Formula	Space group	Case	Theory	Remark	Result	measured
WReSe4	P21/m	at 2 GPa	optB88-vdW	-	V/N 20.8 Å^3/atom	-
rhombohedral InGa₆Sb₇	R3m, rhombohedral	ε_[112̄0] = +2%, uniaxial	PBE	-	V/N 31.2 Å^3/atom	-
orthorhombic Fe₄CdB₄Pb	Cmmm, orthorhombic	-	PBE	-	V/N 11.2 Å^3/atom	-
hexagonal ordered In₀.₅Ga₀.₅Te	P6̄m2, hexagonal	-	MACE-MPA-0+D3(BJ) (machine-learned potential)	-	E_form -0.29 eV atom⁻¹	-
Na2InAl	F-43m	-	PBEsol+D3(BJ)	-	V/N 20.9 Å^3/atom	-
MgCdZn3S5	R3m	-	MACE-MPA-0+D3(BJ) (machine-learned potential)	-	E_form -0.94 eV atom⁻¹	-
cubic LiRhIn₂	Fm3̄m, cubic	-	PBEsol	-	K0 105 GPa	-
Ta2NbMo2C5	I4/mmm	-1% biaxial strain in the (001) plane	PBE	-	unit cell dimension a 3.102 Å; lattice constant c 22.35 Å; mass per unit volume 10.92 g/cm3; average nearest-neighbor distance ⟨dNN⟩ 2.192 Å; smallest first-neighbour distance of molybdenum 2.193 Å; maximum distance from Mo to its first-shell neighbors 2.251 Å	-
cubic ordered In₀.₅Al₀.₅P	F4̄3m, cubic	-	PBE+rVV10L	-	theoretical E_gap 1.23 eV	In0.5Al0.5P (alloy, F-43m): smallest direct gap 2.69 eV (film, 5 K)
trigonal TiSiC₂	P3m1, trigonal	biaxially strained by +2.4% in the (0001) plane	HSE06	-	theoretical lowest direct band-gap energy E_dir 1.770 eV	-
ferroselite (FeSe₂)	-	uniaxial strain ∥ [001]: +3%, transverse dimensions constant	HSE06	doubtful	theoretical E_gap 1.74 eV	unstrained FeSe2 (Pnnm): band gap 0.9 eV
orthorhombic BaGe	Cmcm, orthorhombic	ε_[001] = -1%, uniaxial	PBEsol	-	maximum distance from Ge to its first-shell neighbors 2.607 Å; mean transverse normal strain 0.206 %	-
trigonal MgSnN₂	P3m1, trigonal	-	revPBE	-	V/N 14.8 Å^3/atom	-
Ga4P3As	Cm	-	PBEsol	-	conduction-band effective mass 0.08 m₀	-
orthorhombic TiW	Cmmm, orthorhombic	ε_[010] = +3%, uniaxial	PBEsol	-	electronic density of states near the Fermi level (within about 0.2 eV) 1.289 states/eV per atom; average vF 4.232 10⁵ m/s; uniaxial stress (tension positive) 5.809 GPa	-
ZrW2TiSi4	Pmm2	+1% biaxial strain in the (100) plane	LDA	-	electronic density of states near the Fermi level (within about 0.2 eV) 0.431 states/eV per atom; strain energy 3.162 meV per atom; mean in-plane normal stress in the tension-positive convention 3.227 GPa	-
cubic Li₃Cd	Fm3̄m, cubic	-	PBE	-	lowest q = 0 optical phonon frequency ν_opt (minus sign if imaginary) 172.6 cm⁻¹	-
Ba5V5O14	P-3m1	-	PBE+U	-	unit cell dimension a 5.881 Å; lattice constant c 12.13 Å	a = 5.78, c = 11.897 Å (powder, Guinier XRD)
monoclinic MgZn₂O₃	Cm, monoclinic	ε_[100] = +1.6%, uniaxial	PBE	-	strain energy 1.072 meV per atom; uniaxial stress (tension positive) 1.865 GPa	-
Ba3CoPtO6	C2/c	-	r²SCAN	-	net spin moment 0.27 Bohr magnetons per atom	-
cubic CSiO₄	F4̄3m, cubic	-	LAK	-	E_form -1.80 eV atom⁻¹	-
MnFeNi2	Cmmm	+2.4% biaxial strain in the (100) plane	revTPSS	-	electronic density of states near the Fermi level (within about 0.4 eV) 0.910 states/eV per atom; maximum local spin moment 3.068 μ_B	-
Ge3Si7	R3m	-1.5% biaxial strain in the (0001) plane	PBE	-	strain along the (0001) plane normal 0.586 %	-
monoclinic SeS₂	C2, monoclinic	under an applied pressure of 4 GPa	revPBE+D3(BJ)	doubtful	conduction-band effective mass 0.19 m₀	-